pseudobrookite-type CoTi₂O₅, compare: mixture by RPBE against the same mixture relaxed again => RPBE energy relative to the mixture of competing phases -25 meV per atom
chalcopyrite CuGaTe₂ by r2SCAN, from the elastic constants => polycrystalline longitudinal sound velocity 3.95 km s⁻¹, transverse elastic wave velocity vt of the polycrystalline material 2.19 km s⁻¹, Debye temperature θD calculated from elastic constants 238 K [expt.: longitudinal speed of sound = 3.98 km/s (roughly, by ultrasonic pulses), transverse speed of sound = 2.12 km/s (by ultrasonic pulses), Debye temperature = 183 K (chalcopyrite)]